DFT results

Ag3PS4 (Cm) by r²SCAN+rVV10 => calculated smallest direct band-gap energy Eg,dir 1.71 eV; vs experiment: Ag3PS4 (Pmn21): band gap 2.43 eV (powder, diffuse reflectance)
Ca2Ge3F15 (P1) by r²SCAN+rVV10 => density 3.66 g/cc, signed distance to the hull of all other phases (positive above) 7 meV/atom, cohesive energy per atom 4.66 eV atom⁻¹